Computed values

optB86b-vdW run on IrGe [Pnma, No. 62] finished: volume per atom = 16 Å^3/atom; vs experiment: volume 15.37 Å³/atom (diffraction)
HSE06 run on NbAl [P4/mmm] finished: volume per atom = 17 Å^3/atom